When TaZr2Ge6 (C222, no. 21) is calculated with vdW-DF3-opt1, the ΔHf is -0.48 eV/atom.
We ran LDA on half-Heusler YPdSb (F-43m) (-3.6% biaxial strain in the (001) plane) and found that its strain energy per atom is 34.95 meV/atom and its average in-plane normal stress (+ tensile, − compressive) is -7.166 GPa.
When Ba3MgSe4 (Pm-3m, no. 221) is calculated with BLYP (remark: doubtful: it includes the strain energy of another functional's geometry), the E_mix (ref. MgSe and BaSe, both Fm-3m) is 169.2 meV/atom.
When Ra2HgSeO6 (Fm-3m, no. 225) is calculated with HSE, the lowest Γ-point phonon frequency excluding acoustic modes (imaginary reported as negative) is 62.86 cm-1.
We ran LDA on magnesite (MgCO3) ((0001) in-plane biaxial strain of +1.5%) and found that its cell volume per atom is 9.1 Å3/atom. Experiment gives unstrained MgCO3 (R-3c) a volume of 9.29 Å³/atom (diffraction).
When Na5PS (P4/mmm, no. 123) is calculated with PBEsol+D3(BJ), the cell volume per atom is 20.4 Å3/atom.
We ran HSE on CsFeF6 (R-3m, no. 166) and found that its crystal density is 3.423 g/cm3, its unit-cell parameter a is 7.968 Å and its c lattice constant is 8.012 Å.
When ZnHg4S4Te (I-4, no. 82) is calculated with HSE, the calculated Eg^dir is 0.670 eV, the directionally averaged hole effective mass (harmonic mean) is 0.164 mₑ, the shear modulus (VRH average) is 19.36 GPa, the VRH Young's modulus is 52.11 GPa, the C11 is 78.03 GPa and the C12 is 42.18 GPa.
When Ca3AlN (Pm-3m, no. 221) is calculated with HSE (remark: without LO-TO splitting), the maximum zone-center phonon frequency (no LO-TO splitting) is 294 cm-1.
We ran r2SCAN+D3(BJ) on Zr2Ti2SiGe (Imma, no. 74) and found that its ΔHf is -0.85 eV/atom.
We ran MACE-MPA-0 (machine-learned potential) on Si7C (Amm2) (+1.12% shear strain between [100] and [001]) and found that its strain energy per atom is 0.411 meV/atom and its shear stress component is 0.667 GPa.
We ran LDA on double perovskite Ba2ScSbO6 and found that its lowest Γ-point phonon frequency excluding acoustic modes (imaginary reported as negative) is 124.3 cm-1.
When Hf3TaN4 (Pmm2) (+1.5% uniaxial strain along [100]) is calculated with r²SCAN, the calculated bandgap energy is 0.00 eV.
We ran WC on TaGe2 (P4/nmm, no. 129) (remark: doubtful: it includes the strain energy of another functional's geometry) and found that its total energy with respect to the P6222 structure is 97.54 meV/atom.
When Y2H2SeS3 (Pm, no. 6) is calculated with PET-OMat-S+D3(BJ) (machine-learned potential), the lowest Γ-point phonon frequency excluding acoustic modes (imaginary reported as negative) is 49.88 cm-1.
When TaAl (P4/nmm, no. 129) is calculated with GGA-PBEsol, the e-ph resistivity at 300 K (I ∥ ab) is 20.47 uOhm cm, the phonon-limited resistivity along the c axis at 300 K is 28.80 uOhm cm, the electron-phonon coupling constant λ is 0.526 and the electronic mean free path at T = 300 K is 4.944 nm. In experiments on TaAl (phase not stated), the resistivity is 27 μΩ cm.